{"compound": "Ga₃AlN₄", "space_group": "P4̄3m", "system": "(001)-plane biaxial strain: -1%", "method": "r2SCAN+D3(BJ)", "V/N [Å^3/atom]": 11.2}
{"compound": "Ruddlesden-Popper Sr₃Mo₂O₇", "space_group": "I4/mmm", "system": "(001)-plane biaxial strain: -2%", "method": "PET-OMAD-S (machine-learned potential)", "V/N [Å^3/atom]": 12.9}
{"compound": "InGaAsSb", "space_group": "P3m1", "method": "PBE", "V/N [Å^3/atom]": 29.9}
{"compound": "MgZrBi₂", "space_group": "R3̄m", "system": "uniaxial strain ε = -1% along [0001]", "method": "MACE-MPA-0 (machine-learned potential)", "V/N [Å^3/atom]": 27.5}
{"compound": "BaSrTi2O6", "space_group": "Pmm2", "system": "+1.6% uniaxial strain along [001]", "method": "SCAN", "V/N [Å^3/atom]": 12.6}
{"compound": "RhCo2Pt3", "space_group": "P4/mmm", "system": "-0.5% uniaxial strain along [100]", "method": "MACE-MPA-0 (machine-learned potential)", "V/N [Å^3/atom]": 14.0}
{"compound": "MgSiAs₂O₈", "space_group": "Amm2", "method": "PBEsol", "V/N [Å^3/atom]": 11.3}
{"compound": "silicon(IV) sulfide", "space_group": "Ibam", "system": "under 8 GPa pressure", "method": "PBEsol+D3", "V/N [Å^3/atom]": 18.2, "observed": "SiS2 (I-42d) at ambient pressure: volume 21.34 Å³/atom (diffraction)"}
{"compound": "CsBaI₃", "space_group": "Pm3̄m", "method": "PBE", "V/N [Å^3/atom]": 62.5}
{"compound": "CdSn₃S₄", "space_group": "P4mm", "method": "rev-vdW-DF2", "V/N [Å^3/atom]": 24.8}
{"compound": "Mn₃Ni₂Ga₇", "space_group": "C2/c", "method": "PBE", "V/N [Å^3/atom]": 15.2}
{"compound": "RbAuC2N2", "space_group": "R-3", "system": "+0.8% biaxial strain in the (0001) plane", "method": "PET-OMat-S (machine-learned potential)", "V/N [Å^3/atom]": 27.8, "observed": "unstrained RbAuC2N2 (C2/c): volume 22.07 Å³/atom (diffraction)"}
{"compound": "HfCd₂", "space_group": "Fd3̄m", "method": "CHGNet 0.3.0 (machine-learned potential)", "V/N [Å^3/atom]": 21.1}
{"compound": "Ba2YTi3O8", "space_group": "P4/mmm", "method": "PBE", "V/N [Å^3/atom]": 13.1}
{"compound": "NbSi₂CGe₂", "space_group": "Imm2", "method": "PBE", "V/N [Å^3/atom]": 18.1}
{"compound": "rock-salt indium mononitride", "space_group": "Fm3̄m", "method": "CHGNet 0.3.0 (machine-learned potential)", "V/N [Å^3/atom]": 13.2, "observed": "InN (P63mc): volume 15.39 Å³/atom (diffraction)"}